Calculated properties

monoclinic MnCdO2 [C2/m, No. 12], +0.8% [100] uniaxial strain by GGA-PBE -> largest spin moment on one atom 4.360 μB, energy relative to the unstrained cell 0.190 meV/atom, uniaxial stress, positive in tension 0.755 GPa
NiRuBr6, freestanding sheet by GGA-PBEsol (remark: doubtful) -> largest spin moment on one atom 0.913 μB
monoclinic NiMn2Li3O6 [C2/m, No. 12] by r²SCAN -> largest spin moment on one atom 3.360 μB
A-gadolinium(III) oxide, +1.6% [0001] uniaxial strain by GGA-PBE -> largest spin moment on one atom 6.772 μB, energy relative to the unstrained cell 1.159 meV/atom, uniaxial stress, positive in tension 1.827 GPa
goethite (HFeO2) [Pnma, No. 62], under biaxial strain of +2% in the (010) plane by GGA-PBE -> largest spin moment on one atom 3.680 μB, energy relative to the unstrained cell 3.357 meV/atom, mean in-plane stress, positive in tension 3.260 GPa; vs observed: HFeO2 (Pnma): ordered moment 3.64 μB (for Fe, at 65 K, by neutron diffraction, on a powder)
orthorhombic AlCoBi2O6 [Pmm2, No. 25] by RPBE (remark: not the ground state) -> largest spin moment on one atom 2.557 μB
monoclinic NbTiI8 [C2, No. 5] by DFT-LDA -> largest spin moment on one atom 0.569 μB
tetragonal OsK2F5Br [I4mm, No. 107] by HSE -> largest spin moment on one atom 1.647 μB